CdMg4O6Zn [Pm], ε_biax = -1% in the (001) plane
functional: mBJ
CBM effective mass: 0.40 mₑ

CrGe3Y [P6_3/mmc], spins antiparallel between neighbouring (0001) planes
functional: optB88-vdW
remark: doubtful: it includes the strain energy of another functional's geometry
energy relative to the FM-initialized state: 115.4 meV per Cr atom

LiGaGe [P63mc], +1% biaxial strain in the (0001) plane
functional: DFT-PBEsol
remark: doubtful
density of electronic states g(E) within roughly 0.2 eV on either side of the Fermi level: 0.095 states/eV per atom

CoNi4Si10 [I4/m]
functional: DFT-r2SCAN
a-axis lattice constant: 8.453 Å
unit-cell parameter c: 5.358 Å
mass density: 4.983 g/cm3
mean nearest-neighbour (NN) spacing: 2.306 Å
shortest bond length from Si to its first coordination sphere: 2.303 Å
longest Si–neighbour distance in the first coordination sphere: 2.325 Å

NiO3Sc [R3], keeping the GaNiO3 lattice
functional: DFT-PBE
remark: doubtful: the cells may be in different spin or electronic states, so their differences needn't come from the stated change
magnetization M: 0.07 Bohr magnetons per atom

rock-salt NTi [Fm-3m], [111] axis strained by +1.6%, remaining dimensions unchanged
functional: DFT-PBE
density of electronic states g(E) within roughly 0.2 eV on either side of the Fermi level: 0.436 states/eV per atom
mean carrier speed at the Fermi energy: 6.843 10⁵ m/s
elastic strain energy: 3.615 meV per atom
axial stress under uniaxial loading (tensile positive): 7.814 GPa

SnGe3 [P3m1]
functional: GFN1-xTB (tight binding)
remark: without LO-TO splitting
highest phonon wavenumber at q = 0 (without LO–TO splitting): 240 1/cm

AsO8PSc2 [I-4m2]
functional: optB88-vdW
remark: doubtful: it includes the strain energy of another functional's geometry
formation energy per atom: -2.71 eV atom⁻¹

In2N4ScY [C2/m]
functional: MACE-MPA-0 (machine-learned potential)
remark: without LO-TO splitting
highest phonon wavenumber at q = 0 (without LO–TO splitting): 496 1/cm

CaCo2P2 [I4/mmm]
functional: PBE+D2
magnetization M: 0.22 Bohr magnetons per atom

AlInO4Zn [Imma], uniaxial strain ∥ [010]: -3%
functional: DFT-r2SCAN
remark: doubtful
directionally averaged hole effective mass (harmonic mean): 1.686 mₑ

Pd2Au [Immm], +2.25% shear strain between [100] and [010]
functional: DFT-PBEsol
remark: without LO-TO splitting
highest phonon wavenumber at q = 0 (without LO–TO splitting): 184 1/cm

H6LiPbTi [F-43m], ε_biax = +1% in the (001) plane
functional: DFT-PBE
computed electronic band gap: 0.00 eV

ordered In0.5Ga0.5Se [R3m]
functional: PBE+D3(BJ)
softest optical mode frequency at q = 0 (negative if unstable): 44.25 1/cm

RbBiO2 [R-3m]
functional: DFT (LDA)
directionally averaged hole effective mass (harmonic mean): 1.848 mₑ

AlB3N4 [P-6m2]
functional: PBE+D3(BJ)
formation energy per atom: -0.60 eV atom⁻¹

BeCd4Te5 [R3m]
functional: DFT-PBEsol
mass density: 5.732 g/cm3
mean nearest-neighbour (NN) spacing: 2.696 Å
a-axis lattice constant: 4.463 Å
unit-cell parameter c: 55.26 Å
mean distance between the beryllium site and the 4 closest atoms: 2.595 Å

ordered Si0.5Ge0.5 [Cc]
functional: DFT-PBEsol
average volume per atom: 21.3 Å3/atom

CoNiSi4 [P4/nmm], +1.8% shear strain between [001] and [100]
functional: GFN1-xTB (tight binding)
elastic strain energy: 0.285 meV per atom
shear component of the stress tensor: 0.505 GPa

delta-NNb
functional: DFT-PBEsol
mass density: 8.465 g/cm3
a-axis lattice constant: 4.378 Å
mean distance between the niobium site and the 6 closest atoms: 2.189 Å
expt.: density = 8.4 g/cm³ (fcc, 298 K), a = 4.389 Å (powder)

Mo4SSe7 [P3m1], -2.4% biaxial strain in the (0001) plane
functional: PBE+D3(BJ)
strain perpendicular to the (0001) plane: 0.992 %

GeN4PbSi [I2_12_12_1], keeping the SnGeSiN4 lattice
functional: DFT-PBEsol
mean nearest-neighbour (NN) spacing: 1.803 Å
mean distance between the lead site and the 4 closest atoms: 2.111 Å

TaMoSe2Te2 [P-6m2]
functional: PBE+D3(BJ)
average volume per atom: 22.3 Å3/atom

AlGa2Sb3 [I-4m2]
functional: DFT-PBEsol
remark: doubtful: the gap is so narrow that the bands may be crossed or inverted
computed electronic band gap: 0.07 eV

In3Ga2P5 [I-4m2]
functional: HSE03
computed E_g (direct): 1.376 eV

MgO6PtSr3 [R-3c], [1-100] axis strained by -2.4%, remaining dimensions unchanged
functional: DFT-PBE
remark: doubtful
CBM effective mass: 5.39 mₑ

body-centered cubic Ni
functional: r²SCAN+rVV10
remark: doubtful: the cell is unstable against strain in DFT
C11: 157.1 GPa
C12: 257.7 GPa
C44: 183.3 GPa

HfO6Pb2Ti [P4mm]
functional: MACE-MPA-0 (machine-learned potential)
average volume per atom: 14.0 Å3/atom

MnPtSb [F-43m]
functional: DFT (LDA)
magnetization M: 1.33 Bohr magnetons per atom
expt.: saturation moment per atom = 1.3 μB (C1b, approximate value)

AlPtW6 [Pm-3]
functional: PET-OMAD-S (machine-learned potential)
compression modulus: 276 GPa

Cd3GaN [Pm-3m]
functional: AM05
formation energy per atom: 0.42 eV atom⁻¹

CsKWF6 [P4/nmm]
functional: DFT-PBEsol
remark: doubtful: it includes the strain energy of another functional's geometry
formation energy per atom: -2.53 eV atom⁻¹